Within GGA-PBEsol, NiPtGe$_{2}$ (space group P2$_{1}$/m, #11) (+1.5% biaxial strain in the (001) plane) is found to have a distance from Pt to its farthest first-shell neighbor of 2.935 Å and a strain perpendicular to the (001) plane of -1.675 %.
Sn$_{6}$Mn$_{6}$Mg (space group P6/mmm, #191) was studied in GGA-PBE, where its volume equals 17.7 Å³ per atom.
Within PBE+D3(BJ), WPBr (space group P$\bar{6}$m2, #187) is found to have a ΔH$_{f}$ of 0.12 eV/atom.
MoWN2 (space group P-6m2) (+2.4% biaxial strain in the (10-10) plane) was studied in GGA-PBEsol, where its lattice constant c equals 11.69 Å, its volumetric mass density equals 12.34 g/cm^3, its ⟨d$_{NN}$⟩ equals 2.162 Å, its shortest W–neighbor distance in the first coordination shell equals 2.142 Å, its distance from W to its farthest first-shell neighbor equals 2.221 Å and its strain perpendicular to the (10$\bar{1}$0) plane equals -1.498 %.
In experiments on unstrained Hf (P63/mmc), the volume is 22.35 Å³/atom (diffraction). Within PET-OMAD-S (machine-learned potential), hcp Hf (+2% uniaxial strain along [11-20]) is found to have a volume of 21.9 Å³ per atom.
Within PBE+D3(BJ), BiSbSe3 (space group P21/m) is found to have a volume of 27.3 Å³ per atom.
Within LDA, Si$_{3}$Ge$_{3}$N$_{8}$ (space group P$\bar{6}$, #174) (remark: doubtful: it includes the strain energy of another functional's geometry) is found to have a ΔH$_{f}$ of -1.01 eV/atom.
Within GGA-PBEsol, InCuF$_{4}$ (space group Cmmm, #65) is found to have a ΔH$_{f}$ of -1.89 eV/atom.
PdIn2 (space group R3m) was studied in SevenNet-0 (machine-learned potential), where its volume equals 21.1 Å³ per atom.
CoNi2Cu3Sn2 (space group Pm) (+3% uniaxial strain along [100], other dimensions held) was studied in GGA-PBEsol, where its ⟨d$_{NN}$⟩ equals 2.571 Å, its shortest Co–neighbor distance in the first coordination shell equals 2.602 Å and its distance from Co to its farthest first-shell neighbor equals 2.908 Å.
Within GGA-PBEsol, NiPdSi$_{2}$ (space group P2$_{1}$/m, #11) is found to have a volume of 13.2 Å³ per atom.
Within GGA-PBEsol, Mo$_{2}$W$_{2}$NbSi$_{10}$ (space group Fmmm, #69) is found to have a ΔH$_{f}$ of -0.53 eV/atom.
Measurements on Cu2ZnSnS4 (I-4) find a formation enthalpy of -468 kJ/mol (at 298 K, by reaction calorimetry from simple sulphides). Cu2ZnSnS4 (space group P4mm) was studied in MACE-MPA-0 (machine-learned potential) (remark: doubtful: it includes the strain energy of another functional's geometry), where its ΔH$_{f}$ equals -0.09 eV/atom.
BiHgCs$_{2}$F$_{6}$ (space group Fm$\bar{3}$m, #225) was studied in GGA-PBE, where its N(E$_{F}$) equals 0.355 states/eV per atom.
Within GGA-PBEsol, In$_{2}$Sb$_{2}$AlP$_{5}$ (space group Cm, #8) is found to have an average distance from the Sb site to its 4 nearest neighbors of 2.639 Å.
Within PET-MAD-S 1.6 (machine-learned potential), Sn$_{4}$Ni$_{3}$ (space group C2/m, #12) (-1% uniaxial strain along [010]) is found to have a strain energy per atom of 0.613 meV atom⁻¹ and a tension-positive uniaxial stress of -1.076 GPa.
WMoIrAg (space group Pmm2) (+0.8% uniaxial strain along [100]) was studied in LDA, where its distance from Mo to its farthest first-shell neighbor equals 2.820 Å and its avg. transverse strain ε$_{T}$ equals -0.207 %.
Within r²SCAN, GaV$_{3}$Ta$_{3}$Ge (space group R3, #146) (+1.5% biaxial strain in the (10-10) plane) is found to have an average DOS within approximately ±0.2 eV of the Fermi level of 1.352 states/eV per atom.
V$_{2}$PrCaO$_{6}$ (space group Pmn2$_{1}$, #31) was studied in PBE+U, where its volume equals 11.8 Å³ per atom.
Within MACE-MPA-0 (machine-learned potential), Ca$_{2}$GeO$_{4}$ (space group P6$_{3}$mc, #186) is found to have a ΔH$_{f}$ of -2.44 eV/atom.
When Si3N4 (amorphous) is measured, the band gap is 5.0 eV (298 K). Within GGA-PBEsol, willemite-II Si$_{3}$N$_{4}$ is found to have a calculated bandgap of 3.86 eV.
Hf$_{2}$PbBaO$_{6}$ (space group P4/mmm, #123) (-1.6% biaxial strain in the (001) plane) was studied in HSE06@PBE, where its calculated bandgap equals 4.84 eV.
Within GGA-PBEsol, PdPt$_{3}$Ge$_{2}$Si$_{2}$ (space group Pm, #6) (+1% biaxial strain in the (001) plane) is found to have a calculated bandgap of 0.00 eV.
hexagonal MoTe$_{2}$ (+2% biaxial strain in the (0001) plane, other dimensions held) was studied in LDA, where its strain energy per atom equals 10.30 meV atom⁻¹ and its mean in-plane stress σ$_{∥}$ (positive = tensile) equals 3.199 GPa.